compound & symmetry & case & method & remark & result & experimental value \\
\hline
SnSr$_6$O$_8$ & Fm$\bar{3}$m & - & Boltzmann equation in the hybrid HSE06 & - & share of the lattice thermal conductivity that is tunnelling between modes at 300 K by the Boltzmann equation in HSE06 6.92 %; ratio of the best direction's lattice thermal conductivity to the worst's at 300 K by the Boltzmann equation in HSE06 1.00; lattice thermal conductivity in its worst direction at 300 K by the Boltzmann equation in HSE06 5.04 W/(m K); mean width of the phonons, as a share of their frequency, at 300 K by the Boltzmann equation in HSE06 2.80 %; mean lattice thermal conductivity in HSE06 at 300 K 5.04 W/(m K) & - \\
Lu3Te4 & Cmmm & - & DFT (r2SCAN) & - & calculated band gap 0.00 eV & - \\
RbHS$_3$ & P2$_1$ & - & the Bethe-Salpeter equation for an X-ray absorption spectrum (on r²SCAN's bands) & at one of S's 3 sites & cross-section at the first peak of the S K edge by the Bethe-Salpeter equation 0.35 Mb & - \\
CuBSeS & Cc & (221) face & r²SCAN+rVV10 & - & surface energy 0.60 J/m2 & - \\
VTl$_2$F$_4$ & I4/mmm & - & DFT (r2SCAN) & - & magnetic moment 0.00 μB/atom & - \\
In$_2$Ba & Imma & - & DFT (r2SCAN) & - & resistivity at 300 K of a square wire 8 nm wide in r2SCAN, with any correction for spin-orbit coupling 64.5 μΩ cm; Drude lifetime of the electrons at 300 K in r2SCAN, with any correction for spin-orbit coupling 22.8 fs; phonon-limited resistivity at 77 K by Ziman's formula in r2SCAN, with any correction for spin-orbit coupling 9.51 μΩ cm; plasma energy in r2SCAN, with any correction for spin-orbit coupling 2.19 eV; rise of the phonon-limited resistivity with temperature at 300 K in r2SCAN, with any correction for spin-orbit coupling 0.343 % per K; ratio of the highest to the lowest resistivity by direction 2.32 & - \\
Sc$_5$O$_7$ & C2/m & - & DFT (r2SCAN) & - & density 4.27 g/cm³; energy above competing phases 57 meV/atom; cohesive energy 7.03 eV/atom; states at Fermi level 0.12 per eV per atom & - \\
Cu2CdSiTeS3 & Cm & - & DFT (r2SCAN) & - & electronic permittivity by r2SCAN 7.74 & - \\
β-FeBiO$_3$ & Pnma & - & r²SCAN+U & - & largest atomic moment 3.95 μB; magnetisation 0.00 T; lead of parallel spins over the best other order -197 meV per magnetic atom & FeBiO3 (R3c): saturation magnetisation 0.03213 T (298 K, weak ferromagnetism of thin film, fields up to 10 kOe, VSM); FeBiO3 (rhombohedrally distorted perovskite, R3c): ordered moment 4.11 μB (single crystal, for Fe) \\
Ni$_4$B$_2$S$_6$O$_{25}$ & P$\bar{3}$ & - & Boltzmann equation in r²SCAN+U & - & share of the lattice thermal conductivity that is tunnelling between modes at 300 K by the Boltzmann equation in r2SCAN+U 11.87 %; mean width of the phonons, as a share of their frequency, in r2SCAN+U at 300 K 2.4 % & - \\
Be2Ge2AsP3 & C2 & temperature: 300, mass of: As, mass: 31.0 & Boltzmann equation in r²SCAN, with As's mass set to 31 & - & share of the lattice thermal conductivity that is tunnelling between modes at 300 K by the Boltzmann equation in r2SCAN, with one element's mass changed 0.14 %; share of the heat-carrying phonons' scattering that is by four-phonon collisions at 300 K by the Boltzmann equation in r2SCAN, with one element's mass changed 5.3 %; free path beyond which half of the heat is carried at 300 K by the Boltzmann equation in r2SCAN, with one element's mass changed 442.4 nm; lattice thermal conductivity along a at 300 K by the Boltzmann equation in r2SCAN, with one element's mass changed 58.14 W/(m K); lattice thermal conductivity along b at 300 K by the Boltzmann equation in r2SCAN, with one element's mass changed 56.76 W/(m K); lattice thermal conductivity along c at 300 K by the Boltzmann equation in r2SCAN, with one element's mass changed 54.04 W/(m K) & - \\
AlLiTe$_2$ & I$\bar{4}$2d & - & HSE06 with spin-orbit coupling & - & excess of the least direct gap over the band gap by HSE06 with spin-orbit coupling 0.00 eV; narrowing of HSE06's band gap by spin-orbit coupling 0.24 eV & - \\
V$_4$Li$_3$O$_{12}$ & P1 & - & DFT (r2SCAN) & - & bulk modulus 72 GPa & - \\
MnGeO4 & I41md & - & r²SCAN+U & - & formation energy -1.88 eV/atom & - \\
Ti3Ga2Al3 & Pmmm & - & anisotropic Eliashberg theory in r²SCAN & - & superconducting temperature by anisotropic Eliashberg theory in r2SCAN, with any correction for spin-orbit coupling 0.0 K & - \\
TiVC2 & R-3m & - & phonons alone in r²SCAN, at 300 K & - & mean free path of electrons at 300 K in r2SCAN 4.1 nm & - \\
GaZn$_2$LiS$_4$ & I$\bar{4}$2m & - & DFT (r2SCAN) & - & lattice thermal conductivity in its best direction at 300 K by the Boltzmann equation in r2SCAN 16.37 W/(m K) & - \\
BaN$_3$Cl & P2$_1$/m & - & r²SCANh & - & magnetic moment 0.00 μB/atom & - \\
Ir$_2$Ru$_3$Pr$_8$ & C2/m & - & Meep, on r²SCAN & - & wire-grid extinction ratio at 365 nm 30.2 dB; wire-grid transmittance at 365 nm 67 % & - \\
SrYScTe4 & Pnma & - & an optimally tuned hybrid (PBE-based) & - & tuned share of exact exchange at short range 36.4 %; spread of the Wannier function that it's tuned on 3.45 Å² & - \\
MgTa4VO12 & P1 & - & r²SCAN+U & - & magnetic moment 0.00 μB/atom & - \\
ordered Ge$_{0.25}$Si$_{0.75}$ & I$\bar{4}$2d & - & DFT (r2SCAN) & - & magnetic moment 0.00 μB/atom & - \\
monoclinic TaBiBa$_2$O$_6$ & - & (001) face & DFT (r2SCAN) & - & surface energy 0.73 J/m2 & - \\
Cu2ScSe3 & C2/m & - & DFT (r2SCAN) & - & formation energy -0.89 eV/atom & - \\
ordered Hg$_{0.5}$Cd$_{0.5}$S & Pna2$_1$ & - & strained cells' stresses (r²SCAN) & - & longitudinal modulus, as AMSET was given it 80 GPa & - \\
BaTbCuO$_5$B & P4bm & - & r²SCAN+U & 4f moments left out & magnetic moment 0.00 μB/atom & - \\
GeSe$_2$ & I$\bar{4}$2d & - & AMSET (on r²SCAN's bands) & - & mobility of electrons in the photodiode 25.7 cm²/(V s); mobility of holes in the photodiode 26.6 cm²/(V s) & - \\
ABW-type FeCsSiO$_4$ & - & - & time-dependent r²SCAN & - & main peak of electron energy loss by TDDFT 23.0 eV & - \\
Sc$_2$GeTe$_4$ & C2/m & (100) face & DFT (r2SCAN) & - & surface energy 0.11 J/m2 & - \\
NiTi$_2$Zr & Cmcm & - & DFT (r2SCAN) & - & bulk modulus 126 GPa & - \\
Pb2YSbO6 & C2/c & - & a fit to the RPA's screening (on r²SCAN's bands) & - & inverse range of the screening 1.36 Å⁻¹ & - \\
BaTe$_3$ & P$\bar{4}$2$_1$m & (301) face & r²SCAN+rVV10 & perhaps lowered by a distortion & surface energy 0.49 J/m2 & - \\